First-principles data

* TaV4Mo5(101) [No. 123], 9.0 Å thick layer: TASK work function 3.4 eV
* UIr2Ge2(100) [No. 129], 8.3 Å thick layer: r2SCAN (remark: not the ground state; doubtful) work function 4.3 eV
* vanadium(III) sulfide [No. 167]: PBEsol formation energy -1.0 eV per atom
* Sn3Si3C4Ge2 [Cm]: PBEsol volume 16 Å³ per atom
* SmNi2Ge2(100) [No. 139], 8.1 Å thick layer: PBEsol (remark: doubtful: the result may have an error that comes from the set-up or the analysis) largest spin moment on one atom 5.664 μB
* ZrVPt6 [No. 123], neutral missing Zr atom (Va_Zr), 32-atom simulation cell: PBEsol density of states within about 0.4 eV of the Fermi level 0.801 states/eV per atom, spin polarisation near the Fermi level 38.61 %, largest spin moment on one atom 0.966 μB
* Cr2B [I4/mcm], O substituting for B, 25% O: r2SCAN density of states within about 0.4 eV of the Fermi level 0.827 states/eV per atom
* RuOs3P2O10 [C2/m]: r2SCAN density of states within about 0.4 eV of the Fermi level 0.115 states/eV per atom, energy of mixing from Os2PO5 and Ru2PO5 in the I41/amd structure -3.780 meV/atom
* Heusler ScCu2Ga [No. 225], W dopant on a Sc site (W_Sc), 1 in every 8 substituted: r2SCAN density of states within about 0.4 eV of the Fermi level 0.293 states/eV per atom
* Mg2La8In(110) [No. 12], 10.4 Å thick layer: PBEsol work function 2.9 eV
* P4N3Cl11 [No. 146], O dopant on a N site (O_N), 1 in every 6 substituted: r2SCAN net spin moment of the cell 1 μB, largest spin moment on one atom 0.215 μB
* WHfTe2S2 [No. 8]: LDA density of states within about 0.4 eV of the Fermi level 0.549 states/eV per atom
* La3Al4Ge2 [C2/m], (010) surface, 6.5 Å film: PBEsol work function 3.9 eV
* PoBiBr [No. 156], sheet, 1 layer thick: HSE06+D3(BJ) calculated smallest direct gap 1.992 eV
* pyrochlore calcium pyroniobate: HSE06 calculated widest gap near the Fermi level 3.041 eV, calculated gap between filled and empty levels 3.041 eV [expt.: Ca2Nb2O7 (phase not stated): band gap = 4.3 eV (powder)]
* TiIrO4, (110) film, t_film ≈ 9 Å, surface ∥ parent {100}_tet: PBEsol lattice constant a 5.484 Å, lattice constant b 5.484 Å, mean distance to the nearest neighbour 1.871 Å, height between the outermost atoms 9.029 Å
* C11b Ti2Pd, W dopant on a Ti site (W_Ti), 1 in every 18 substituted: PBEsol density of states within about 0.4 eV of the Fermi level 0.836 states/eV per atom
* VB3(11-20) [No. 166], 4.4 Å thick layer: r²SCAN+D3(BJ) surface energy 3.6 J/m²
* La3Ni [Pnma]: r2SCAN volume 30 Å³ per atom
* NbCoSi(001) [No. 129], 18.5 Å thick layer: TM work function 3.4 eV
* RhBiS2 [No. 166], neutral Rh-on-Bi antisite (Rh_Bi), 28-atom simulation cell: LDA density of states within about 0.4 eV of the Fermi level 0.317 states/eV per atom
* Cd5ZnS5Te [No. 156]: B3PW91 calculated gap between filled and empty levels 0.981 eV
* CaLa2P, (11-20) film, thickness t ≈ 8 Å (ordered-cell indices), Mg substitution at the outermost Ca sites: HSE12s+SOC calculated band gap 0.0 eV
* NbMo3(0001) [No. 166], 4.6 Å thick layer: optB88-vdW work function 3.9 eV
* V5WRu4(110) [No. 123], 6.3 Å thick layer: r2SCAN surface energy 2.8 J/m²
* A15 Mo3Ge, Re dopant on a Ge site (Re_Ge), 1 in every 8 substituted: PBEsol substitution energy 1.5 eV
* SrCaTi2O6 [No. 121]: PBEsol (remark: doubtful) hole mass (harmonic mean over directions) 1.826 m_e
* Ba6In4O10TeSe [No. 139]: MACE-MPA-0 (machine-learned potential) volume 20 Å³ per atom
* orthorhombic bismuth ferrite: PET-OMat-S (machine-learned potential) (remark: not the ground state) volume 12 Å³ per atom [expt.: BiFeO3 (R3c): volume = 12.40 Å³/atom (10 K, diffraction)]
* MgCdS2(100) [No. 33], 3.5 Å thick layer: PBEsol surface energy 0.4 J/m²
* K2SrCd2O4(010) [No. 12], 3.7 Å thick layer: r2SCAN ionization potential 3.3 eV
* platinum silicide [No. 140]: SevenNet-l3i5 (machine-learned potential) volume 20 Å³ per atom [expt.: PtSi (Pnma): volume = 14.95 Å³/atom (diffraction)]